DFT-PBEsol predicts that trigonal BaSr2ZrAl2O9 (P-3m1, No. 164) ((0001)-plane biaxial strain: -0.5%) has an electronic density of states near the Fermi level (within about 0.4 eV) of 0.630 states/eV per atom, an E(ε) − E(0) of 0.557 meV atom⁻¹ and an average of the two in-plane principal stresses (tension taken as positive) of -1.461 GPa.
MACE-MPA-0 (machine-learned potential) gives orthorhombic Fe5CoAl3Si3 (Imm2, No. 44) a bulk modulus of 250 GPa.
DFT-PBEsol gives tetragonal LaZnGe2Si (I4mm, No. 107) a ρλ perpendicular to the c-axis of 9.639 10⁻¹⁶ Ω m², a product of resistivity and electron mean free path along the c direction of 49.59 10⁻¹⁶ Ω m², a VRH Poisson's ratio of 0.393, a longitudinal sound velocity vl (polycrystalline) of 4.085 km s⁻¹, a speed of sound (shear waves, polycrystal) of 1.718 km s⁻¹ and a Debye temperature from elastic constants of 214.4 K.
hybrid DFT (HSE06) predicts that cubic Nb6TiPt (Pm-3, No. 200) has a V/N of 17 Å³/atom.
WC gives tetragonal TiMo2Ru (I4/mmm, No. 139) an electronic density of states near the Fermi level (within about 0.2 eV) of 0.519 states/eV per atom.
DFT-PBEsol predicts that monoclinic ordered Cs1.5K0.5AuAs0.5P0.5 (Pm, No. 6) ((001)-plane biaxial strain: -1%) (remark: doubtful) has a mean electronic dielectric constant ε∞ of 7.550 and a static refractive index n(0) averaged over directions of 2.748.
Experimentally, InP (F-43m) at ambient pressure has a volume of 25.27 Å³/atom (diffraction). GFN1-xTB (tight binding) predicts that InP (P63/mmc) (at 2 GPa) has a V/N of 20 Å³/atom.
PET-OMAD-S (machine-learned potential) gives tetragonal VWGe2Si2 (P4mm, No. 99) a wavenumber of the lowest-lying optical phonon at the Brillouin zone centre (negative if imaginary) of 136.1 cm⁻¹.